DFT results

r2SCAN+D3(BJ)-ATM predicts that Cs2NaInH6 (Fm-3m) (at 1.5 GPa) has a mean atomic volume of 16.1 Å³ per atom.
HISS gives TiSiO4 (I41md) a computed E_gap of 4.32 eV.
In experiments on Mg3BN3 (hexagonal, Mg3BN3(I), low-pressure phase, P63/mmc), the density is 2.39 g/cm³. DFT-r2SCAN gives Mg3BN3 (P4/mmm) a unit cell dimension a of 3.077 angstrom, a lattice parameter c of 7.846 angstrom, a mass density of 2.810 g/cm³, an average nearest-neighbor distance of 1.749 angstrom, a minimum first-shell distance around Mg of 2.016 angstrom and a maximum first-shell bond length around magnesium of 2.249 angstrom.
DFT-PBEsol gives Cs3KRb2Au3Br3 (Cm) (on the lattice of Cs3KRb2Au3Cl3) a static dielectric constant ε0 of 5.7.
SevenNet-l3i5 (machine-learned potential) predicts that Hf3TiC2N2 (P-6m2) has a c44 of 89.43 GPa, a ν_VRH of 0.282, an isotropic aggregate VP of 5.795 km s⁻¹, a vt (polycrystal) of 3.191 km s⁻¹ and a θD^el of 465.7 K.
DFT-r2SCAN predicts that KGaO2 (I-42d) has a ΔEf of -2.06 eV per atom.
HSE06+D3(BJ) predicts that TiWS2Se2 (P-3m1) (at 6 GPa) has a lowest Γ-point phonon frequency excluding acoustic modes (imaginary reported as negative) of 62.00 cm^-1.
r2SCAN+D4 gives In3GaAs2Bi2 (Pmm2) a computed E_gap of 0.00 eV.
PET-OMAD-S (machine-learned potential) predicts that Ga3AlBSb5 (Imm2) has a G_Hill of 31.41 GPa, a polycrystalline Young's modulus (Hill) of 79.51 GPa, a ν_VRH of 0.266, an empirical Vickers hardness estimate of 4.742 GPa, an isotropic aggregate VP of 4.263 km s⁻¹ and a vt (polycrystal) of 2.408 km s⁻¹.
v2-sregTM gives Gd3Na2InS6 (C2/m) a computed E_gap of 0.81 eV.
DFT-PBEsol predicts that Rb2Pt (Fm-3m) has a lowest Γ-point phonon frequency excluding acoustic modes (imaginary reported as negative) of 68.65 cm^-1, an average electronic part of the relative permittivity of 4.915, a mean κ_lat (T = 300 K) of 1.349 W/m·K, an orientation-averaged phonon thermal conductivity at 300 K for isotopically pure material of 1.353 W/m·K, an orientationally averaged refractive index in the long-wavelength limit of 2.217 and a birefringence n∥ − n⊥ relative to the optic axis of 0.000.
QSGW predicts that ScPO4 (Cmmm) has a computed direct band gap of 4.638 eV.
SevenNet-0 (machine-learned potential) gives Nb2AgC (R-3m) a G_Hill of 42.64 GPa, a polycrystalline Young's modulus (Hill) of 115.3 GPa, a c11 of 198.3 GPa, a c12 of 84.71 GPa, a c13 of 104.7 GPa and a c33 of 187.0 GPa.
DFT (LDA) predicts that GaB3AsBi3 (Cm) (remark: doubtful: it includes the strain energy of another functional's geometry) has an enthalpy of mixing ΔH_mix from the I-42m end members Ga4AsBi3 and B4AsBi3 of 86.62 meV per atom.
revTPSS gives InAl3Sb2P2 (P3m1) (+1% uniaxial strain along [1-100]) a mean atomic volume of 26.3 Å³ per atom.
DFT-r2SCAN gives DyAlO3 (R-3c) a net magnetization of 1.00 Bohr magnetons per atom.
DFT-HSE06 predicts that Ga3B2Bi5 (I-4m2) has an electronic density of states near the Fermi level (within about 0.2 eV) of 0.062 states/eV per atom.
In the lab, unstrained SrMnGe (P4/nmm) shows a volume of 24.24 Å³/atom (diffraction). DFT-PBEsol predicts that SrMnGe (P4/nmm) (+2% uniaxial strain along [001]) has a mean atomic volume of 24.1 Å³ per atom.
PET-OMAD-S (machine-learned potential) gives InAlPSb (P-4m2) a bulk modulus of 57 GPa.
DFT-r2SCAN gives Al4AsSb3 (Pmm2) (remark: doubtful) a hole conductivity effective mass (directional harmonic mean) of 0.222 m_e.
PBEsol+DMFT gives T′-La2CuO4 (I4/mmm) (+2% biaxial strain in the (001) plane) (remark: doubtful: the run may have ended in a false, metastable or unconverged electronic or spin state) a maximum dynamically screened moment of a d shell in the paramagnetic state of 0.033 μB, a max. instantaneous d moment of 0.580 μB and a quasiparticle mass renormalization of 1.028.
As measured, TaAl3 (I4/mmm) has a band gap of 0 eV (metallic, no gap). HISS+SOC gives D022 TaAl3 a computed E_gap of 0.00 eV.
DFT-HSE06 gives BeCdZn2S4 (I-42m) (remark: without LO-TO splitting) a highest-frequency Γ mode without LO–TO splitting of 526 cm^-1.
SevenNet-0 (machine-learned potential) gives In4Al3NP6 (R3m) (on the lattice of Ga4Al3NP6) a lowest Γ-point phonon frequency excluding acoustic modes (imaginary reported as negative) of 13.41 cm^-1.
DFT (LDA) gives BaAu2Ga2 (I4/mmm) (remark: without LO-TO splitting) a highest-frequency Γ mode without LO–TO splitting of 178 cm^-1.
mBEEF predicts that MgAsSe3 (R-3) has an electron effective mass of 0.64 m_e.
DFT-HSE06 gives SrNbOsGa (F-43m) a mean atomic volume of 18.1 Å³ per atom.
DFT-PBEsol gives PrNiB2 (Amm2) (on the lattice of PrNiC2) (remark: without LO-TO splitting) a highest-frequency Γ mode without LO–TO splitting of 1097 cm^-1.
vdW-DF2 gives La2Al2TeSe3 (Pm) a ΔEf of -1.40 eV per atom.
PET-OMat-S (machine-learned potential) gives ordered SnS0.8Te0.2 (R-3m) a c44 of 40.41 GPa, a ν_VRH of 0.304, an isotropic aggregate VP of 3.960 km s⁻¹, a vt (polycrystal) of 2.101 km s⁻¹ and a θD^el of 234.7 K.
PBE0 gives Li2BaCaAs2 (P-3m1) (on the lattice of Li2BaCaP2) (remark: without LO-TO splitting) a highest-frequency Γ mode without LO–TO splitting of 433 cm^-1.
DFT-r2SCAN predicts that AuSiAs (R3m) (+3% uniaxial strain along [11-20]) has a total energy per atom referenced to zero strain of 6.122 meV per atom and a longitudinal stress in uniaxial tension (+) or compression (−) of 2.811 GPa.